First-principles data

Crystal; Symmetry; Case; Method; Cell volume per atom [Å³ per atom]; experiment
C3Si2; I-4m2; at 5 gigapascals; PET-OMat-S (machine-learned potential); 9; -
C2CrN4Nb4V; Cm; -1.5% biaxial strain parallel to (100); r2SCAN+SOC; 10; -
Al4As3In2PSb2; C2; -; PBEsol; 26; -
Ag2I6Te; P-31m; -; MACE-MPA-0+D3(BJ) (machine-learned potential); 35; -
ordered Al0.25Ga0.75P0.25As0.25Sb0.5; Pm; -; PBEsol; 25; -
BaCuGe3; I4mm; -; HSE12; 21; -
AlB2-type NbB2; P6/mmm; -; PBEsol; 9; -
Ca3Zn; P-6m2; -; HSE06; 37; -
ScPtGa; P63/mmc; -; HSE06; 17; -
O8P2SrTi; C2/m; -; PBEsol; 13; O8P2SrTi (C2/c): volume 12.90 Å³/atom (293 K, diffraction)
ordered Sn1.5Si0.5C3; R3m; -; HSE06; 13; -
AgNa2NbO4; I-42m; -; r2SCAN+D3(BJ); 16; -